sX-LDA run on Al2BeSiN4 [I-42m, tetragonal] finished: calculated minimum direct band gap = 4.449 eV
GGA-PBEsol run on BiYCsH [P3m1, trigonal], at the lattice parameters of CsInBiH finished: calculated minimum direct band gap = 1.692 eV
HSE run on La4N2Te3 [C2/c, monoclinic], at the lattice parameters of La4N2Se3 finished: calculated minimum direct band gap = 1.681 eV
LDA run on sodium tin tribromide (NaSnBr3) [Cmc2_1, orthorhombic], (010)-plane biaxial strain: +1.5% finished: calculated minimum direct band gap = 2.317 eV
HSE run on CsRbLiInH6 [P3m1], +1.6% biaxial strain in the (0001) plane, other dimensions held finished: calculated minimum direct band gap = 2.657 eV
HSE run on CuK4RbO2Te [P4/mmm, tetragonal] finished: calculated minimum direct band gap = 2.538 eV
GW (G0W0 from r2SCAN) run on trihafnium tetranitride (Hf3N4) [Fd-3m, cubic] finished: calculated minimum direct band gap = 1.878 eV; vs experiment: Hf3N4 (I-43d): band gap 2.05 eV (soft X-ray absorption and emission spectroscopy)
r²SCAN run on SnGeSSe [R3m, rhombohedral], 1.5 GPa finished: calculated minimum direct band gap = 0.333 eV
r²SCAN run on La2YScO6 [P1] finished: calculated minimum direct band gap = 4.669 eV
HSE06+D3(BJ) run on ScSb3Se4Te2 [Cm, monoclinic] finished: calculated minimum direct band gap = 1.079 eV
M05-2X run on Hg2PbZnSeTe3 [Pmm2, orthorhombic], at the lattice parameters of ZnCdHg2SeTe3 finished: calculated minimum direct band gap = 3.477 eV
GLLB-SC run on Na2HgO2 [I4/mmm], -1.5% uniaxial strain along [100] finished: calculated minimum direct band gap = 4.021 eV
r²SCAN run on ZnBeS2 [P-4m2, tetragonal] finished: calculated minimum direct band gap = 3.650 eV
LDA run on Al4In2P5As [P3m1, trigonal] finished: calculated minimum direct band gap = 1.728 eV
r²SCAN run on Zr3Pb4O10 [I4/mmm, tetragonal] finished: calculated minimum direct band gap = 2.555 eV
LDA (VWN) run on InLaFr2I6 [Fm-3m, cubic] finished: calculated minimum direct band gap = 2.249 eV
rVV10 run on ScCsS2 [P6_3/mmc, hexagonal] finished: calculated minimum direct band gap = 2.402 eV
HSE run on sodium cadmium orthophosphate (NaCdPO4) [I-4, tetragonal], (100)-plane biaxial strain: +1.5% finished: calculated minimum direct band gap = 5.376 eV
DD-RSH-CAM run on α-lithium boronitride finished: calculated minimum direct band gap = 6.266 eV
DD-RSH-CAM run on sulfuric anhydride (SO3) [P2_1/c, monoclinic] finished: calculated minimum direct band gap = 11.01 eV
HSE run on zinc aluminate spinel [Fd-3m, cubic], (001)-plane biaxial strain: -0.5% finished: calculated minimum direct band gap = 6.020 eV
DD-r2SCANH run on aluminium oxide (Al2O3) [Cmc2_1, orthorhombic], +3% (001) biaxial strain, out-of-plane dimension fixed finished: calculated minimum direct band gap = 8.073 eV; vs experiment: unstrained Al2O3 (sapphire, R-3c): band gap 8.86 eV (perpendicular orientation)
HSE run on Mg3BN3 [P63/m], at 6 GPa finished: calculated minimum direct band gap = 4.004 eV
r²SCAN run on Zn2PN3 [Cmc2_1, orthorhombic], uniaxial strain ∥ [100]: -2% finished: calculated minimum direct band gap = 3.808 eV
HSE03 run on Cu2SrO2 [I4_1/amd, tetragonal], uniaxial strain ∥ [001]: -2% finished: calculated minimum direct band gap = 2.991 eV; vs experiment: Cu2SrO2 (I41/amd): band gap 3.2 eV (p-type)
HSE run on Ga2Al3InN6 [Cm, monoclinic], (001)-plane biaxial strain: +3% finished: calculated minimum direct band gap = 3.272 eV
PBE0 run on Sc2SiGeSe6 [R3, rhombohedral], -4.5% (0001) biaxial strain, out-of-plane dimension fixed finished: calculated minimum direct band gap = 2.667 eV
r2SCAN0 run on Ca2Sr2Rb3CsAs4 [Fmm2, orthorhombic], 0.5 GPa finished: calculated minimum direct band gap = 2.897 eV
r2SCAN+rVV10 run on AuSrBaP [F-43m, cubic] finished: calculated minimum direct band gap = 1.150 eV
DD-RSH-CAM run on SnHfO4 [Cmmm, orthorhombic] finished: calculated minimum direct band gap = 5.334 eV
TASK run on silver aluminum diselenide (AgAlSe2) [R-3m, rhombohedral], at the lattice parameters of AgAlS2 finished: calculated minimum direct band gap = 2.955 eV; vs experiment: unstrained AgAlSe2 (I-42d): band gap 2.55 eV
GGA-PBEsol run on Zn2CdMgTeSe3 [Cm, monoclinic], shear strain of +2.25% between the [010] and [001] directions finished: calculated minimum direct band gap = 1.109 eV